rhombohedral Cs<sub>2</sub>RbMg<sub>3</sub>H<sub>9</sub> (space group R-3m, rhombohedral), -2% uniaxial strain parallel to [11-20] by HSE06 => calculated direct gap E<sub>g</sub>,dir 4.477 eV, E<sub>strained</sub> − E<sub>unstrained</sub> 0.958 meV/atom, σ<sub>uniaxial</sub> (tensile > 0) -0.959 GPa
tetragonal Li<sub>2</sub>TlSbO<sub>4</sub> (space group I-42m, tetragonal), keeping the Li<sub>2</sub>TlAsO<sub>4</sub> lattice by GAM => calculated direct gap E<sub>g</sub>,dir 2.116 eV
ScVO4 (space group P2/c), at 6 GPa by r²SCAN => calculated direct gap E<sub>g</sub>,dir 2.415 eV [expt.: ScVO4 (I41/amd) at ambient pressure: optical gap = 3.49 eV (77 K, lowest band of the luminescence excitation spectrum)]
tetragonal CuCd<sub>2</sub>GaSe<sub>4</sub> (space group I-42m, tetragonal) by HISS+SOC => calculated direct gap E<sub>g</sub>,dir 1.758 eV
monoclinic Mg<sub>2</sub>Si<sub>2</sub>PSbAs<sub>2</sub> (space group C2, monoclinic), (001)-plane biaxial strain: +3%, cell clamped out of plane by LDA => calculated direct gap E<sub>g</sub>,dir 0.888 eV
2H-SiGe, at 2 GPa by r²SCANh => calculated direct gap E<sub>g</sub>,dir 1.348 eV
monoclinic yttrium niobate (YNbO<sub>4</sub>) (space group P2/c, monoclinic), +2.4% uniaxial strain parallel to [100] by HISS => calculated direct gap E<sub>g</sub>,dir 6.283 eV, E<sub>strained</sub> − E<sub>unstrained</sub> 5.721 meV/atom, σ<sub>uniaxial</sub> (tensile > 0) 6.404 GPa [expt.: unstrained YNbO4 (C2/c): band gap = 4.4 eV (transmittance)]
tetragonal CsRbLi<sub>2</sub>Se<sub>2</sub> (space group P4mm, tetragonal), keeping the CsRbLi<sub>2</sub>S<sub>2</sub> lattice by GW (G₀W₀@HSE06) => calculated direct gap E<sub>g</sub>,dir 4.445 eV
monoclinic SrSnS<sub>2</sub> (space group Pm, monoclinic) by MS1 => calculated direct gap E<sub>g</sub>,dir 0.497 eV
Cu2InGaSe4 (space group I-42m) by HSEsol => calculated direct gap E<sub>g</sub>,dir 0.866 eV
SrAl2C2 (space group P-3m1), -1% biaxial strain in the (0001) plane by LAK => calculated direct gap E<sub>g</sub>,dir 1.780 eV
rhombohedral cadmium selenide (CdSe) (space group R3m, rhombohedral) by DD-RSH-CAM => calculated direct gap E<sub>g</sub>,dir 1.902 eV [expt.: CdSe (hexagonal, P63mc): band gap = 1.75 eV (293 K)]
tetragonal calcium selenogallate (CaGa<sub>2</sub>Se<sub>4</sub>) (space group I422, tetragonal) by r²SCAN => calculated direct gap E<sub>g</sub>,dir 2.243 eV
BaHfSb2O8 (space group C2/m) by DD-r²SCANH => calculated direct gap E<sub>g</sub>,dir 5.977 eV
β-indium monoselenide (space group P6<sub>3</sub>/mmc, hexagonal), ε = +2% along [1-100], all other strain components zero by HSE06+D3 => calculated direct gap E<sub>g</sub>,dir 1.100 eV, E<sub>strained</sub> − E<sub>unstrained</sub> 2.362 meV/atom, σ<sub>uniaxial</sub> (tensile > 0) 1.290 GPa [expt.: unstrained InSe (P63/mmc): band gap = 1.28 eV]
Li2AgBiI6 (space group R3) by HSE06 => calculated direct gap E<sub>g</sub>,dir 3.457 eV